Calculated properties

MnVSb₂ [P-3m1, #164] / r2SCAN+rVV10 / density: 6.94 g/cm³ / energy above competing phases: 47 meV/atom / cohesive energy: 3.71 eV/atom / states at Fermi level: 0.53 per eV per atom
BaFe2(PO4)2 [C2] / DFT (r2SCAN) / magnetic moment: 0.00 μB per atom
Cr₂NiTe₄ [C2/m, #12] / DFT-PBE / formation energy: -0.16 eV per atom
Ni₃Cs₂Se₄ [Fmmm, #69] / DFT-PBE / magnetic moment: 0.00 μB per atom
15R-ZnS [R3m] / DFT-PBE / volume: 20.2 Å³ per atom; vs experimental value: volume 19.85 Å³/atom (15-layer polytype, diffraction)
δ-TiU₂ / DFT (r2SCAN) / volume: 18.1 Å³ per atom
W₂O₃Cl₄ [C2/m, #12] / hybrid DFT (HSE06) / calculated band gap: 0.00 eV
Ti₂SiO₅ [I4₁/amd, #141] / DFT (r2SCAN) / volume: 11.6 Å³ per atom
Zn₂CrBa₂As₂O₂ [I4/mmm, #139] / DFT (r2SCAN) / density: 6.14 g/cm³ / cohesive energy: 4.02 eV/atom
Bi₂GdO₄F [P4/mmm, #123] / DFT (r2SCAN) / calculated band gap: 1.49 eV
In₂NbSc [P4/mmm, #123] / DFT (r2SCAN) / magnetic moment: 0.16 μB per atom
AuCs₂SbCl₆ [Fm-3m, #225] / r2SCAN+rVV10 / bulk modulus: 35 GPa
Li₂Si₂O₅ [P1, #1] / DFT-PBEsol / magnetic moment: 0.00 μB per atom
ReCsF₆ [P-1, #2] / r2SCAN+rVV10 / volume: 16.9 Å³ per atom; vs experimental value: ReCsF6 (R-3): volume 18.11 Å³/atom (diffraction)
tetragonal CsN₃ [I4/mcm, #140] / DFT (r2SCAN) / energy given off on taking up O2: 3.68 eV per molecule / mass that the first step takes up as O2: 1.8 %
Ir₂Fe₃Ta₅Sb₅ [Imm2, #44] / DFT-PBE / density: 12.21 g/cm³ / energy above competing phases: 108 meV/atom / cohesive energy: 5.81 eV/atom / states at Fermi level: 0.93 per eV per atom
CsF [P6₃/mmc, #194] / r2SCANh / calculated least direct gap: 7.17 eV / density: 4.75 g/cm³ / energy above competing phases: 8 meV/atom; vs experimental value: CsF (B1, Fm-3m): density 4.5 g/cm³
AlCsS₂ [C2/c, #15] / DFT-PBE / volume: 32.6 Å³ per atom
SnCoLa₂O₆ [P2₁/c, #14] / DFT-PBE / largest atomic moment: 2.47 μB / magnetisation: 0.00 T / lead of parallel spins over the best other order: -14 meV per magnetic atom
Bi2CuGeO6 [C2/c] / DFT (r2SCAN) / density: 7.03 g/cm³ / energy above competing phases: 108 meV/atom / cohesive energy: 4.22 eV/atom
CsCuF6 [R-3] / hybrid DFT (HSE06) / volume: 18.0 Å³ per atom
Ti₂Lu₂BS₃ [P-3m1, #164] / DFT-PBE / shear modulus: 80.6 GPa / Young's modulus: 196 GPa
MoVRbCl₆ [P3m1, #156] / r2SCAN+U / volume: 31.0 Å³ per atom
MgCsSF [Cmcm, #63] / hybrid DFT (HSE06) / magnetic moment: 0.00 μB per atom
SrCl₂O₈ [I-4, #82] / DFT (r2SCAN) / calculated band gap: 6.63 eV
α-UO₃ [P-3m1, #164] / DFT (r2SCAN) / density: 9.29 g/cm³ / cohesive energy: 6.67 eV/atom; vs experimental value: density 8.34 g/cm³ (α, hexagonal, X-ray)
PdK₂Cl₂F₂ [Cmmm, #65] / DFT (r2SCAN) / magnetic moment: 0.00 μB per atom
Os₂Th [Fd-3m, #227], (311) slab / DFT (r2SCAN) / surface energy: 2.11 J/m²
TaTl₃S₄ [I-43m, #217] / HSEsol / formation energy: -0.71 eV per atom
Be₁₂NiLa [Fm-3c, #226] / PBEsol, harmonic / lowest optical phonon at Γ (negative if imaginary) by PBEsol: 128 cm⁻¹ / highest phonon at Γ without the LO shift by PBEsol: 592 cm⁻¹ / lowest phonon among the waves that double the cell (negative if imaginary) by PBEsol: 112 cm⁻¹ / most imaginary phonon (negative, or 0 if there is none) by PBEsol: 0 cm⁻¹ / top of the phonon spectrum by PBEsol: 596 cm⁻¹ / mean phonon frequency by PBEsol: 419 cm⁻¹
BaBeGe2S6 [P1] / r2SCANh / calculated band gap: 3.56 eV
NaLi3S2 [P21/m] / r2SCAN+rVV10 / density: 1.92 g/cm³ / cohesive energy: 3.45 eV/atom